DFT results

compound, space group, case, theory, result, observed
K4AgCl5, R-3m, -, r2SCAN+D3(BJ)-ATM, static permittivity 5.6, -
BaSrCa2Sb2O, "I4mm, tetragonal", "(001) biaxial strain, ε = -2.4%", PBEsol0, volume 27.4 Å³ per atom, -
Cs3Au3P2, "R-3m, rhombohedral", uniaxially strained by +1.5% along [11-20], DFT (PBEsol), lowest optical phonon at the zone centre (negative if imaginary) 32.59 cm⁻¹, -
Mg2VAs3, "Cmc21, orthorhombic", -, hybrid DFT (HSE06), hole mass (harmonic mean over directions) 0.500 m_e, -
MgIn2HfO6, R3, -3% uniaxial strain along [11-20], hybrid DFT (HSE06), lattice constant a 5.398 Å; lattice constant c 14.54 Å; density 7.340 g/cm³; mean distance to the nearest neighbour 2.052 Å; shortest distance from Mg to its first shell of neighbours 2.032 Å; longest distance from Mg to its first shell of neighbours 2.256 Å, -
LiAgGa2Te4, "I-4, tetragonal", uniaxially strained by +2.4% along [110], PET-OMat-S (machine-learned potential), lowest optical phonon at the zone centre (negative if imaginary) 36.56 cm⁻¹, -
Sc6AlN7, "Immm, orthorhombic", "(001) biaxial strain, ε∥ = +1.6%, ε⊥ = 0", r2SCAN+rVV10, calculated smallest direct gap 0.882 eV, -
MgB2GeO6, "R-3, rhombohedral", -, DFT (PBEsol), lowest optical phonon at the zone centre (negative if imaginary) 258.1 cm⁻¹; mean electronic relative permittivity 3.406; long-wavelength refractive index (mean over directions) 1.846; birefringence (extraordinary less ordinary index) -0.146, -
AlB2-type ZrB2, P6/mmm, -, DFT (r2SCAN), "density of states within about 0.4 eV of the Fermi level 0.104 states/eV per atom; Drude plasma energy (mean over directions) 4.541 eV; Drude plasma energy (in the basal plane) 4.589 eV; Drude plasma energy (along c) 4.443 eV; resistivity times mean free path, ρλ (mean over directions) 23.00 10⁻¹⁶ Ω m²; resistivity times mean free path, ρλ (in the basal plane) 22.51 10⁻¹⁶ Ω m²", -
half-Heusler TaCoSn, -, -, DFT (r2SCAN), density 11.47 g/cm³; mean distance to the nearest neighbour 2.564 Å; lattice constant a 5.922 Å; mean distance from the Ta site to its 4 nearest neighbours 2.564 Å, a = 5.94 Å
ScInAl2O6, "P-3m1, trigonal", -, DFT (PBEsol), hole mass (harmonic mean over directions) 1.586 m_e; shear modulus (Hill average) 97.14 GPa; Young's modulus (Hill average) 251.2 GPa; elastic constant C11 312.9 GPa; elastic constant C12 152.2 GPa, -
In3AlSb2As2, "R3m, rhombohedral", "(0001) biaxial strain, ε = +2.4%", DFT (LDA), density of states within about 0.2 eV of the Fermi level 0.043 states/eV per atom, -
LaY3O, "P4/mmm, tetragonal", -, MACE-MPA-0 (machine-learned potential), shear modulus (Hill average) 38.08 GPa; Young's modulus (Hill average) 94.19 GPa; highest zone-centre vibration of the computed cell 295.0 cm⁻¹; Poisson's ratio (Hill average) 0.237; longitudinal speed of sound in a polycrystal 4.525 km/s; transverse speed of sound in a polycrystal 2.658 km/s, -
CaInAlS4, "Cmcm, orthorhombic", -, DFT (PBEsol), bulk modulus 55 GPa, -
MoPd4, "R-3m, rhombohedral", "(0001) biaxial strain, ε = +0.75%", MEAM (force field), volume 15.0 Å³ per atom, -
GaVO4, Cmcm, -, hybrid DFT (HSE06), volume 11.5 Å³ per atom, -